According to PBE+D3(BJ), a neutral Se vacancy (site 1 of 2) in Pt3S2Se4 (space group P-3m1) (36-atom cell) has a mean outward NN displacement Δr around the defect of 0.011 Å and a maximum host-atom displacement of 0.059 Å. According to LAK, Si substituting for Sb (site 2 of 4) in Ga3Al3As2Sb4 (space group P1) (1 in 8) (remark: doubtful: it includes the strain energy of another functional's geometry) has a substitutional energy of 1.08 eV. According to HSE06@PBE, the (010) surface plane of orthorhombic As2Ga3P (space group Imm2, No. 44) (18.0 Å film) has an electron affinity (EA) of 3.76 eV. According to LDA, the (101) surface plane of tetragonal manganese distannide (MnSn2) (space group I4/mcm, No. 140) (8.2 Å film) has an electronic density of states near the Fermi level (within about 0.2 eV) of 0.708 states/eV per atom, a spin polarization near E_F of -15.84 % and a largest local magnetic moment (spin contribution) of 2.499 Bohr magnetons. At the LDA level, a 2D sheet of O4TiV (remark: doubtful) shows an electronic density of states near the Fermi level (within about 0.4 eV) of 0.507 states/eV per atom and a spin polarization near E_F of 84.71 %. At the PBE+D3(BJ) level, a 2D sheet of monoclinic S3Se3Sn2Ta (space group Cm, No. 8) (1 layer) shows a formation energy from the elements of -0.49 eV/atom. According to PET-OMat-S+D3(BJ) (machine-learned potential), Mg2SSe (space group P-4m2) has a V/N of 24.0 Å3/atom. According to PBE, a 2D sheet of 1T-platinum disulfide (space group P-3m1, No. 164) (4 layers) has an electron affinity (EA) of 4.83 eV. According to PBE, a cobalt dopant on a ruthenium site in marcasite-type ruthenium diphosphide (1 in 8) (remark: doubtful: the moment doesn't fit the electron count, so bands are partly filled on this k-mesh) has a total spin magnetic moment of the cell of 0.852 Bohr magnetons and a largest local magnetic moment (spin contribution) of 0.544 Bohr magnetons. According to PBE, In substituting for Sn in KSn2Cl5 (space group I4/mcm) (12.5% In) has a total spin magnetic moment of the cell of 1 Bohr magnetons and a largest local magnetic moment (spin contribution) of 0.260 Bohr magnetons. According to PW91, a magnesium dopant on a sodium site (11-fold site) in Na3As-type sodium antimonide (1 in 18) (remark: doubtful) has a total spin magnetic moment of the cell of 0.000 Bohr magnetons and a largest local magnetic moment (spin contribution) of 0.000 Bohr magnetons. At the PET-OMat-S (machine-learned potential) level, orthorhombic Bi2S2Se (space group Pnma, No. 62) (remark: doubtful: the cell and its end members may not have kept one structure) shows a mixing enthalpy with respect to Pnma Bi2Se3 and Pnma Bi2S3 of 1.763 meV per atom. According to PBE, a neutral vacant titanium site in CsCl-type RuTi (32-atom cell, Ti-rich) has an E_form of 3.83 eV. According to PBE, orthorhombic Ge2NbSi2W (space group Amm2, No. 38) has an electronic density of states near the Fermi level (within about 0.2 eV) of 0.281 states/eV per atom. According to PBEsol+D3, triclinic Ge2O8SiSn (space group P-1, No. 2) has a mixing enthalpy with respect to C2/m Ge3SiO8 and C2/m Sn3SiO8 of 28.74 meV per atom. According to LDA, a platinum dopant on a nickel site (site 2 of 4) in tetragonal Fe2Ni3Zn (space group P4/mmm, No. 123) (16.7% Pt) has an electronic density of states near the Fermi level (within about 0.4 eV) of 0.796 states/eV per atom, a spin polarization near E_F of -33.52 %, a total spin magnetic moment of the cell of 12.68 Bohr magnetons and a largest local magnetic moment (spin contribution) of 2.565 Bohr magnetons. At the PET-MAD-S 1.6 (machine-learned potential) level, In substituting for Cd in chalcopyrite CdSiAs2 (space group I-42d) (1 in 8) shows a substitutional energy of 0.21 eV. According to PBE, the (10-10) surface plane of trigonal Mg6S3SeTe2 (space group P31m, No. 157) (19.2 Å film) has a surface formation energy of 0.28 J m-2. According to rev-vdW-DF2, a silicon dopant on a gallium site in A15 GaNb3 (space group Pm-3n, No. 223) (1 in 8) (remark: doubtful: it includes the strain energy of another functional's geometry) has a substitutional energy of -0.57 eV. According to PBEsol, Mn2Co2Al3In (space group Fmmm) (remark: doubtful: it includes the strain energy of another functional's geometry) has a mixing enthalpy with respect to P4/mmm MnCoAl2 and P4/mmm MnCoIn2 of 73.09 meV per atom. According to PBE, the (010) surface plane of monoclinic HfSi2Ti (space group P2_1/m, No. 11) (7.4 Å film) has an electronic density of states near the Fermi level (within about 0.2 eV) of 0.594 states/eV per atom. According to r2SCAN, the (110) surface plane of tetragonal CdPb4Te5 (space group I4/m, No. 87) (7.1 Å film) has a surface formation energy of 0.26 J m-2. At the vdW-DF level, monoclinic MoReS8Ta2 (space group Cm, No. 8) (remark: doubtful: it includes the strain energy of another functional's geometry) shows a formation energy from the elements of -0.98 eV/atom. At the rev-vdW-DF2 level, a 2D sheet of monoclinic S3SeW2 (space group Pm, No. 6) (1 layer) shows a mean distance to the closest neighbouring atom of 2.434 Å, a thickness t measured between outermost atomic centres of 3.310 Å, a length of lattice vector a of 3.201 Å and a lattice parameter b of 5.539 Å. At the PBEsol level, a 2D sheet of hexagonal tungsten disulfide (WS2) (space group P6_3/mmc, No. 194) (1 layer) shows an electron affinity (EA) of 3.77 eV. In the lab, WS2 (R3m) shows an electron affinity of 3.62 eV (film, 1 layer, inverse photoemission with UPS). At the PET-OMat-S (machine-learned potential) level, orthorhombic B3InSb4 (space group Pmm2, No. 25) shows a V/N of 21.9 Å3/atom. At the SevenNet-0+D3(BJ) (machine-learned potential) level, the (11-20) surface plane of rhombohedral CaF2HfO2 (space group R3m, No. 160) (7.4 Å film) shows a surface formation energy of 0.94 J m-2. At the SevenNet-l3i5 (machine-learned potential) level, tetragonal Al4CoNi2Pt (space group P4mm, No. 99) shows a V/N of 12.6 Å3/atom. At the LDA level, the (001) surface plane of monoclinic Ni3Sb2Sn2 (space group C2/m, No. 12) (5.0 Å film) shows a WF of 4.71 eV. According to PBE, the (100) surface of InGaN2 (space group Pmn21) (8.5 Å film) has a theoretical E_g of 0.72 eV. When In0.5Ga0.5N (alloy, wurtzite, P63mc) is measured, the band gap is 1.75 eV (film, 295 K, optical absorption). At the WC level, a neutral vacant sulfur site in a sheet of Pt2STe (36-atom cell) shows a theoretical ε(lowest unoccupied) − ε(highest occupied) of 0.000 eV. According to LDA, hexagonal N6Nb5Ta (space group P-6m2, No. 187) (remark: doubtful: it includes the strain energy of another functional's geometry) has a formation energy from the elements of -1.58 eV/atom.